Computed values

TASK predicts that CsZnBr3 (space group Pnma) has a computed energy gap of 5.45 eV. r²SCAN gives Zr₂TiC₃ (space group P3̄m1, trigonal) a net magnetic moment μ of 0.00 μB/atom. In experiments on CaAl2O4 (P21/c), the volume is 12.73 Å³/atom (diffraction). r²SCAN predicts that CaAl₂O₄ (calcium monoaluminate) (space group Fd3̄m, cubic) has a volume of 10.8 Å3/atom. r2SCAN, quasi-harmonic to first order gives Cs₂Li₂TiO₄ (space group P1̄, triclinic) a mean linear thermal expansion coefficient at 300 K from r2SCAN of 21.3 ×10⁻⁶ K⁻¹, a thermodynamic Gruneisen parameter γth at T = 300 K from the r2SCAN meta-GGA of 1.15 and an isochoric temperature derivative of pressure at 300 K from r2SCAN of 2.21 MPa/K.